DFT results

When a Bi interstitial (Biᵢ) in Bi₂BaO₆ in P3̄1m, No. 162 is calculated with r2SCAN, against HSE06's band edges, the depth of the defect's deepest level from the nearer band edge is 0.78 eV.

When NiSe in R3̄m, No. 166 is calculated with r2SCAN+rVV10, the shear modulus μ is 20 GPa and the modulus of elasticity in tension is 54 GPa.

When tetragonal KN₃ is calculated with HSE06 hybrid DFT, the theoretical band gap is 5.57 eV.

When RhNi₃Ca₂ in R3̄m, No. 166 is calculated with r2SCAN+rVV10, the atomic volume is 15.4 Å³/atom.

When the (101̄0) hexagonal Laves phase Be₂Fe surface is calculated with r2SCAN meta-GGA, the workfunction is 4.96 eV.

When Ta₂Mn₄O₉ in P3̄c1, No. 165 is calculated with r2SCAN+U, without spin-orbit coupling, averaged at 300 K, over all directions, the mean hole effective mass mh* is 7.20 m0.

We ran r2SCAN meta-GGA on Ni₂Th in Cmmm, No. 65 (no spin) and found that its atomic volume is 18.1 Å³/atom. In experiments on Ni2Th (P6/mmm), the volume is 17.50 Å³/atom (diffraction).

We ran r2SCAN meta-GGA on the (101) OsNb₂B₂ surface in P4/mnc, No. 128 and found that its E_surf is 2.72 J m-2.

We ran G₀W₀@r2SCAN on monoclinic NbAlO₄ and found that its theoretical direct–fundamental quasiparticle gap difference (G₀W₀, electron–hole interaction neglected) is 0.21 eV.

When the (101) surface of TiVO4 in C2221 is calculated with r2SCAN+U, the E_vac − E_VBM is 5.12 eV.

When orthorhombic GeS in Pnma, No. 62 is calculated with HSE06 hybrid DFT, the theoretical band gap is 1.66 eV. As measured, it has a band gap of 1.6 eV.

When the (101̄1) Be₉Nb₂Ta surface in R3̄m, No. 166 is calculated with r2SCAN meta-GGA, the E_surf is 3.01 J m-2.

When the (1-20) surface of LaCoO3 in C2/c is calculated with r2SCAN meta-GGA, the E_surf is 1.22 J m-2.

When TaHo₃O₇ in C222₁, No. 20 is calculated with HSE06 hybrid DFT (remark: without spin-orbit coupling), the smallest vertical energy difference, up to 5 eV, between the electron band and the next band near the conduction band edge in HSE06 is 0.17 eV.

We ran HSE06 hybrid DFT on Sc₂LuN₃ in Immm, No. 71 and found that its theoretical Eg (direct) is 1.70 eV, its volumetric mass density is 7.06 g/cm3 and its energy relative to competing phases is 29 meV per atom.

When FER-type zeolite SiO₂ in Immm, No. 71 is calculated with DD-r2SCANH, the theoretical band gap is 11.15 eV. Experiment gives SiO2 (phase not stated) a band gap of 9.0 eV (indirect).

We ran r2SCAN meta-GGA on the (311) Pt₅CuS₈ surface in F4̄3m, No. 216 and found that its E_surf is 0.75 J m-2.

We ran r2SCAN meta-GGA on TiCuIn in P63/mmc and found that its magnetization M is 0.00 μB/atom.

When Gd3Si2O8Br in Pnma is calculated with HSE06 hybrid DFT, the theoretical Eg (direct) is 5.67 eV and the theoretical band gap in the presence of spin-orbit coupling is 5.63 eV.

We ran PBE0 on fergusonite NbLaO₄ in C2/c, No. 15 and found that its theoretical band gap is 6.21 eV. As measured, it has a band gap of 4.35 eV (monoclinic fergusonite, powder, UV-vis diffuse reflectance).

We ran DFT (PBEsol) on Cu7Ge in Fm-3m and found that its volumetric mass density is 9.16 g/cm3, its energy relative to competing phases is 3 meV per atom and its N(EF) is 0.26 per eV per atom.

When the (001) InCa₂N surface in Cmcm, No. 63 is calculated with DFT-LDA, the workfunction is 3.52 eV.

We ran r2SCANh on BiSn₁₆Mg₁₆P₃₁ in C2, No. 5 and found that its theoretical band gap is 2.02 eV.

We ran r2SCAN meta-GGA on Tc₂ZrHf₃ in P4/mmm, No. 123 and found that its shear modulus μ is 65 GPa and its modulus of elasticity in tension is 168 GPa.

When UGdTe₆ in Amm2, No. 38 is calculated with r2SCAN+rVV10, the interlayer sliding barrier is 4.03 meV/Å² and the interlayer sliding barrier (at the harder gap if there are two) is 4.03 meV/Å².

When the (20-3) surface of Sn16(AsF3)(BF4)7F25 in Cm is calculated with r2SCAN+rVV10, the E_surf is 0.22 J m-2.

We ran HSE06 hybrid DFT on KCdAs in P4/nmm and found that its theoretical Eg (direct) is 0.84 eV.

When interstitial Zn (Znᵢ) in WC-type VN in P6̄m2, No. 187 is calculated with r2SCAN meta-GGA, the binding energy Eb of one inserted Zn atom is -9.47 eV, the intercalation voltage for one added Zn atom is -4.74 V, the relaxation volume Ω_rel of an interstitial zinc atom is 17.2 Å^3 and the Zn-induced change in net cell magnetic moment (one atom added) is 0.00 Bohr magnetons.

When UNa₄S₅ in I4/m, No. 87 is calculated with r2SCAN meta-GGA, the enthalpy of formation is -1.45 eV/atom.

We ran r2SCAN+rVV10 on Tl2SnTe3 in Pnma and found that its atomic volume is 33.8 Å³/atom.

We ran r2SCAN meta-GGA on Pd₄Y₂P₃ in I4̄m2, No. 119 and found that its magnetization M is 0.00 μB/atom.

When GaMg₂PN₄ in Pmn2₁, No. 31 is calculated with r2SCAN+rVV10, without spin-orbit coupling, averaged at 300 K, over all directions, the mean hole effective mass mh* is 1.82 m0.